DFT results

formula  space group  system  measured  method  remark  result
SiC  P63/mmc  -  -  GGA-PBEsol  -  DOS within ~0.2 eV of EF 0.113 states/eV per atom; relative total energy (R3m phase taken as zero) 707.4 meV/atom
scandium aluminum nitride (ScAlN2)  R-3m  -  -  GGA-PBE  -  lowest ω_opt(Γ) (< 0 if imaginary) 205.2 cm⁻¹; direction-averaged optical dielectric constant 8.031
cubic perovskite SrHfO3  -  -  -  GGA-PBEsol  -  B0 173 GPa
GeSi3  R3m  P = 1.5 GPa  -  optB86b-vdW  -  volume per atom 20.6 Å³ per atom
SnO  Cmc21  at 6 GPa  SnO (Cmc21): a = 5, b = 5.72, c = 11.12 Å (diffraction, on the paper's own axes); SnO (P4/nmm) at ambient pressure: density 6.4465 g/cm³ (273 K, specific gravity, calcined at 300 C)  rev-vdW-DF2  -  unit-cell edge length a 4.620 Å; lattice parameter b 4.728 Å; lattice constant c 11.34 Å; calculated density 7.226 g cm⁻³; mean nearest-neighbour (NN) spacing 2.147 Å; minimum distance from O to its nearest neighbors 2.147 Å
spinel CuCrTiS4  Imma  +1% equibiaxial strain in (100), other strain components zero  -  GGA-PBEsol  -  net spin moment 0.42 μB per atom
BaSr2TiCrO8  R3m  -  -  GGA-PBEsol  -  calculated density 4.649 g cm⁻³; mean nearest-neighbour (NN) spacing 1.895 Å; unit-cell edge length a 5.727 Å; lattice constant c 20.39 Å; ⟨d⟩ from the Cr site to its 4 NNs 1.648 Å
MnSO4  F-43m  at 1.5 GPa  MnSO4 (Cmcm) at ambient pressure: ordered moment 4.8 μB (for Mn, 4.2 K, neutron powder diffraction)  r²SCAN  -  maximum spin magnetic moment on a single atom 4.527 μB
α-TeO2  P41212  -2.4% uniaxial strain along [110]  unstrained TeO2 (P41212): band gap 3.58 eV (powder, 295 K, diffuse reflectance)  r²SCAN  -  calculated energy band gap 3.34 eV
Ti4VCN4  Immm  -0.8% biaxial strain in the (001) plane  -  GFN1-xTB (tight binding)  -  volume per atom 8.7 Å³ per atom
cadmium copper oxide (CdCuO2)  P3m1  -  -  DFT-LDA  -  calculated density 6.690 g cm⁻³; mean nearest-neighbour (NN) spacing 1.976 Å; unit-cell edge length a 3.265 Å; lattice constant c 5.591 Å; ⟨d⟩ from the Cu site to its 4 NNs 1.944 Å
CdZnGe2O6  R3  -  -  MACE-MPA-0 (machine-learned potential)  -  B0 97 GPa
potassium cadmium chloride (KCdCl3)  Pm-3m  -  KCdCl3 (Pnma): formation enthalpy -1.751 eV/atom (298 K, quoted from Glushko's handbook)  LAK  -  ΔEf -1.80 eV/atom
brookite (TiO2)  -  +3% equibiaxial strain in (100)  -  GGA-PBE  -  longest Ti–neighbour distance in the first coordination sphere 2.181 Å; out-of-plane strain normal to (100) -2.752 %
WMoSe2Te2  P-6m2  -  -  SevenNet-0+D3(BJ) (machine-learned potential)  -  lowest ω_opt(Γ) (< 0 if imaginary) 17.55 cm⁻¹
Ga6AlP2As5  R3m  -1% [0001] uniaxial strain  -  r²SCAN  -  mean strain normal to the load axis 0.186 %
GeHfO4  F-43m  -  -  GGA-PBEsol  without LO-TO splitting  highest phonon wavenumber at q = 0 (without LO–TO splitting) 1019 cm⁻¹
indium gallium aluminum phosphide (In4GaAlP6)  Cm  -  -  PET-MAD-S 1.6 (machine-learned potential)  -  Hill shear modulus 36.24 GPa; polycrystalline Young's modulus (Hill) 92.52 GPa; Voigt-Reuss-Hill Poisson ratio ν_VRH 0.277; Vickers hardness predicted by an empirical model 5.472 GPa; isotropic aggregate VP 5.218 km s⁻¹; S-wave velocity of the polycrystalline material 2.900 km s⁻¹
Sr2TeO5  C2/c  -  -  GGA-PBE  doubtful: it includes the strain energy of another functional's geometry  ΔEf -1.94 eV/atom
Na2MgC2O6  R-3  P = 5 GPa  -  HSE06+D3(BJ)-ATM  -  calculated lowest direct bandgap 6.726 eV
2H-ZnS  -  +0.8% [11-20] uniaxial strain  unstrained ZnS (2H, P63mc): band gap 3.91 eV (2 K, gap at Gamma)  HSE06@PBE  -  calculated lowest direct bandgap 3.435 eV
NbOCl3  P-421m  +1.2% [100] uniaxial strain  -  rev-vdW-DF2  doubtful: the differences between the cells may be largely numerical noise or rounding  effective mass of electrons 6.71 mₑ
barium strontium zirconium oxide (BaSrZr2O6)  P4/mmm  -  -  DFT-LDA  -  ΔEf -3.67 eV/atom
Cs2TaNbO6  P4/mmm  -  -  GGA-PBEsol  -  calculated density 7.667 g cm⁻³; mean nearest-neighbour (NN) spacing 2.218 Å; unit-cell edge length a 4.098 Å; lattice constant c 8.197 Å; ⟨d⟩ from the Cs site to its 12 NNs 2.898 Å